Calculated properties

| crystal | space group | case | method | remark | result | measured |
|---|---|---|---|---|---|---|
| fluorite-type LaH$_{2}$ | Fm$\bar{3}$m | +3% biaxial strain in the (001) plane, other dimensions held | PBE+SOC | - | density of states within about 0.2 eV of the Fermi level 0.338 states/eV per atom; mean Fermi velocity 4.840 10⁵ m/s | - |
| trigonal ZrSiC$_{2}$ | P3m1 | -1.5% biaxial strain in the (0001) plane | PBEsol | - | transverse speed of sound in a polycrystal 3.186 km/s; elastic Debye temperature 455.7 K | - |
| tetragonal HfSiC$_{2}$ | P$\bar{4}$m2 | +0.75% biaxial strain in the (001) plane | PBEsol | - | theoretical band gap 0.0 eV | - |
| trigonal GaAlN$_{2}$ | P3m1 | on the lattice of InAlN2 | revTPSS | - | theoretical smallest direct gap 1.432 eV | - |
| B20 OsSi | - | - | PBEsol | - | lowest optical phonon at the zone centre (negative if imaginary) 119.1 cm⁻¹; mean lattice thermal conductivity at 300 K 15.31 W/(m K); mean lattice thermal conductivity at 300 K with a single isotope of each element 15.54 W/(m K) | - |
| tetragonal K$_{2}$IF | P4/mmm | - | PBEsol | - | elastic Debye temperature 177.0 K | - |
| tetragonal Ca$_{2}$ZnAs$_{2}$ | I4/mmm | - | PBEsol | doubtful: the gap is so narrow that the bands may be crossed or inverted | theoretical smallest direct gap 0.788 eV | - |
| TaSiC2 | P3m1 | - | LDA | - | density of states within about 0.2 eV of the Fermi level 0.498 states/eV per atom; mean Fermi velocity 3.316 10⁵ m/s | - |
| body-centered cubic W | - | - | PBEsol | - | volume 16 Å³ per atom | volume 15.85 Å³/atom (diffraction) |
| AlB2-type TiB$_{2}$ | - | at 5 GPa | PBEsol | - | density of states within about 0.2 eV of the Fermi level 0.123 states/eV per atom; shear modulus (Hill average) 283.1 GPa; Young's modulus (Hill average) 637.7 GPa; elastic constant C11 711.4 GPa; elastic constant C12 80.36 GPa; elastic constant C13 123.9 GPa | TiB2 (P6/mmm) at ambient pressure: shear modulus 263 GPa, Young's modulus 570 GPa (ceramic, hot-pressed), C11 654.5 GPa (single crystal, 300 K, rectangular parallelepiped resonance), C12 56.5 GPa (single crystal, 300 K, rectangular parallelepiped resonance), C13 95.25 GPa (single crystal, 300 K) |
| Ta2WN3 | P-6 | - | MACE-MPA-0 (machine-learned potential) | - | formation energy -0.7 eV per atom | - |
| rhombohedral ScYN$_{2}$ | R3m | on the lattice of ScInN2 | PBEsol | - | hole mass (harmonic mean over directions) 1.427 m_e | - |
| cubic NbC | - | at 4 GPa | PBEsol | - | theoretical band gap 0.0 eV | NbC (Fm-3m) at ambient pressure: band gap 0 eV (a metal, no gap) |
| cubic Li$_{2}$O | Fm$\bar{3}$m | - | r2SCAN | - | theoretical band gap 5.7 eV | band gap 8.0 eV |
| trigonal TaVMoP$_{3}$ | P3m1 | - | PET-OMat-S (machine-learned potential) | without LO-TO splitting | highest zone-center phonon frequency 422 cm⁻¹ | - |
| wurtzite ZnS | P63mc | -3% uniaxial strain along [0001] | r2SCAN | - | hole mass (harmonic mean over directions) 0.454 m_e | unstrained ZnS (P63mc): hole mass 1.4 m_e (along c, top) |